Computed values

Compound & Symmetry & System & observed & Functional & Volume [Å³/atom] \\
\hline
La2O & Cmc21, no. 36 & - & - & GGA-PBEsol & 24.6 \\
ordered GaP0.5As0.5 & P3m1, no. 156 & - & - & GGA-PBEsol & 21.3 \\
Ti3Pd5 & P4/mmm & -0.8% biaxial strain in the (110) plane & - & PET-MAD-S 1.6 (machine-learned potential) & 15.3 \\
Ta4Pd5Pt & Cmmm, no. 65 & - & - & PET-OMat-S (machine-learned potential) & 16.2 \\
SrAgPO4 & I-4, no. 82 & - & - & GGA-PBEsol & 17.4 \\
H2As2ZrO6 & P-3m1 & - & - & SevenNet-l3i5+D3(BJ) (machine-learned potential) & 14.6 \\
ordered CdS0.75Te0.25 & Amm2, no. 38 & - & - & OFR2 & 27.1 \\
cobalt diantimonide & I4/mcm, no. 140 & - & - & GGA-PBEsol & 18.7 \\
KGdPo2 & P63/mmc, no. 194 & - & - & HSE06 hybrid DFT & 39.1 \\
BaSrSnTe3 & C2/m, no. 12 & - & - & r2SCAN meta-GGA & 38.6 \\
ordered BeZnS1.5Se0.5 & Pm, no. 6 & - & - & PET-OMat-S (machine-learned potential) & 17.9 \\
1T-palladium disulfide & - & - & PdS2 (Pbca): volume = 18.99 Å³/atom (diffraction) & HSE06+D3(BJ) & 16.1 \\
As4Te3 & R-3m & - & - & HSEsol & 24.9 \\
SiGe4C & I-4m2, no. 119 & at 3 GPa & - & HSE06 hybrid DFT & 17.8 \\
Tl3TeBr & C2/m, no. 12 & +1.5% biaxial strain in the (100) plane & - & WC & 35.4 \\
BaBe2As2 & I4/mmm, no. 139 & - & - & mBEEF & 19.8 \\